Computed values

* cubic BAs: HSEsol volume per atom 13.4 Å^3/atom [experiment: volume 13.63 Å³/atom (diffraction)]
* Ag8GeS6 (Pna21): r2SCANh volume per atom 20.2 Å^3/atom [experiment: volume 19.99 Å³/atom (diffraction)]
* monoclinic Li₂In₂GeS₆ (#9): r2SCAN+D4 volume per atom 22.5 Å^3/atom [experiment: volume 22.29 Å³/atom (296 K, diffraction)]
* alpha-ZrPt: vdW-DF2 volume per atom 20.9 Å^3/atom [experiment: ZrPt (Pm-3m): volume 18.13 Å³/atom (diffraction)]
* IrSi3 (P63mc): r²SCAN volume per atom 15.5 Å^3/atom [experiment: volume 13.57 Å³/atom (diffraction)]
* CuN3 (I41/a): r2SCANh volume per atom 13.2 Å^3/atom
* zircon TbVO₄: vdW-DF-cx volume per atom 13.4 Å^3/atom [experiment: volume 13.58 Å³/atom (diffraction)]
* Zn2SiO4 (R-3): PBE volume per atom 12.9 Å^3/atom [experiment: volume 12.52 Å³/atom (diffraction)]
* orthorhombic Ni₃B (#62): rev-vdW-DF2 volume per atom 9.3 Å^3/atom [experiment: volume 9.48 Å³/atom (293 K, diffraction)]
* cubic La₃Se₄ (#220): rev-vdW-DF2 volume per atom 26.4 Å^3/atom [experiment: volume 26.45 Å³/atom (diffraction)]
* orthorhombic CsCeCdSe₃ (#63): revPBE+D3 volume per atom 32.5 Å^3/atom [experiment: volume 32.91 Å³/atom (153 K, diffraction)]
* B2 LuIr: r²SCAN volume per atom 18.8 Å^3/atom [experiment: volume 18.46 Å³/atom (diffraction)]
* C15 LaPt2 (Fd-3m): LDA volume per atom 19.0 Å^3/atom [experiment: volume 19.63 Å³/atom (diffraction)]
* tetragonal LaCuOSe (#129): r²SCAN volume per atom 18.1 Å^3/atom [experiment: volume 18.19 Å³/atom (diffraction)]
* tetragonal HgF (#139): PET-MAD (a learned potential that was trained on r2SCAN), at its own relaxed structure and not DFT's volume per atom 18.7 Å^3/atom [experiment: volume 18.25 Å³/atom (diffraction)]
* tetragonal Sr₂CuO₂Br₂ (#139): r2SCAN+rVV10 volume per atom 19.4 Å^3/atom [experiment: volume 19.50 Å³/atom (diffraction)]